Computed values

AlNO4 in I-4 / PBE0@PBE / calculated minimum direct band gap 9.132 eV
antifluorite sodium sulphide in Fm3̄m / GW (G0W0 from LDA) / calculated minimum direct band gap 4.163 eV
cubic aluminum antimonide, +0.8% uniaxial deformation along [110] / PBE0 / calculated minimum direct band gap 2.724 eV [lab value: unstrained AlSb (F-43m): smallest direct gap 2.22 eV]
YLuO₃ in P6₃/mmc, uniaxial strain ∥ [0001]: -3.6%, transverse dimensions constant / DFT-PBE / calculated minimum direct band gap 3.126 eV
ordered Al₀.₅Ga₀.₅F₃ in R3̄, +0.75% biaxial strain parallel to (0001) / HSE06@PBE / calculated minimum direct band gap 8.033 eV
zinc(II) selenide in P6₃mc, using the ZnS cell parameters / DFT-PBE / calculated minimum direct band gap 2.115 eV [lab value: unstrained ZnSe (wurtzite, P63mc): band gap 2.8 eV]
Li₂RhScO₄ in P3̄m1 / GW (G0W0 from PBE) / calculated minimum direct band gap 2.361 eV
BaPbHf₂O₆ in P4/mmm, -3% biaxial strain parallel to (001) / DFT (LDA) / calculated minimum direct band gap 3.442 eV
Ga₂S₂Te in I4₁md, (001) in-plane biaxial strain of +3.6%, no out-of-plane cell relaxation / HSE06@PBE / calculated minimum direct band gap 2.967 eV
Hf₂SnS₅Se, 2D sheet / DFT-HSE06 / calculated minimum direct band gap 2.117 eV
B2 cesium iodide, P = 4 GPa / PBEsol+D3(BJ) / calculated minimum direct band gap 3.436 eV [lab value: CsI (Pm-3m) at ambient pressure: band gap 6.2 eV]
Ba₂ZrTiO₆ in P4/mmm / DFT-PBE / calculated minimum direct band gap 2.284 eV
YIn₂AlO₆ in R3, +0.8% uniaxial deformation along [0001] / HSE06@PBE / calculated minimum direct band gap 3.939 eV
ordered Ga₀.₅Al₀.₅N in P3m1 / DFT (LDA) / calculated minimum direct band gap 3.172 eV
aluminium tantalate in P4̄m2, P = 1.5 GPa / GW (G0W0 from LDA) / calculated minimum direct band gap 4.948 eV
K₅SnAs₃ in P2₁/c, +1% biaxial strain parallel to (001) / HSE06@PBE / calculated minimum direct band gap 1.240 eV
GeZrSi2O8 in Amm2, at 1.5 GPa / HSE06@PBE / calculated minimum direct band gap 5.423 eV
ordered GaP₀.₅As₀.₅ in P3m1, P = 3 GPa / GW (G0W0 from PBEsol) / calculated minimum direct band gap 1.667 eV [lab value: GaP0.5As0.5 (alloy, F-43m): smallest direct gap 2.04 eV (polycrystal, 1e+17 carriers per cm³, 300 K, electroreflectance)]
ordered Sn₀.₅Ge₀.₅O₂ in Cmmm, uniaxial strain ∥ [100]: +1.6%, transverse dimensions constant / HSE06@PBE / calculated minimum direct band gap 2.142 eV
ordered Cd₀.₅Mg₀.₅Se in P3m1 / DFT-HSE06 / calculated minimum direct band gap 2.379 eV
Zn₄SnSe₄Te in R3m / DFT-PBE / calculated minimum direct band gap 0.660 eV
Sc₂InAlN₄ in R3̄m, +1.2% biaxial strain parallel to (0001) / DFT-PBEsol / calculated minimum direct band gap 2.122 eV
WMoS4 in P-6m2, at 0.5 GPa / PBE+D3(BJ) / calculated minimum direct band gap 1.543 eV [lab value: Mo0.5W0.5S2 (alloy, 2H, P63/mmc) at ambient pressure: smallest direct gap 1.94 eV (80 K, reflectance spectroscopy)]
InGa₃SeS₃ in P3m1, -3% uniaxial deformation along [0001] / r2SCAN0 / calculated minimum direct band gap 2.765 eV
Cs₂LiIrC₆N₆ in Fm3̄m, +1.2% biaxial strain parallel to (001) / HSE06@PBE / calculated minimum direct band gap 7.035 eV
Pb₂TiSnO₆ in Fm3̄m / PBE+U / calculated minimum direct band gap 2.485 eV
HfTiS4 in P2/m, +1.5% shear strain between [010] and [001] / DFT-HSE06 / calculated minimum direct band gap 1.023 eV
AlB₃N₄ in P4̄3m, +1.5% uniaxial deformation along [111] / HSE06@PBE / calculated minimum direct band gap 4.936 eV
cristobalite-type germania in P4₁2₁2 / rSCAN / calculated minimum direct band gap 4.067 eV [lab value: GeO2 (rutile, P42/mnm): band gap 4.68 eV (10 K, optical absorption)]
BN in Fmm2, -1.2% uniaxial strain along [100] / DFT-HSE06 / calculated minimum direct band gap 5.949 eV [lab value: BN (hexagonal (layered), P63/mmc): smallest direct gap 6.42 eV (film, 300 K, photocurrent excitation spectroscopy)]
In₂GaAlO₆ in P6̄m2, P = 9 GPa / WC / calculated minimum direct band gap 2.312 eV
orthorhombic lithium indium sulfide, +1.5% [100]/[010] shear strain / DFT-r2SCAN / calculated minimum direct band gap 2.636 eV [lab value: unstrained LiInS2 (orthorhombic, Pna21): band gap 3.57 eV (direct)]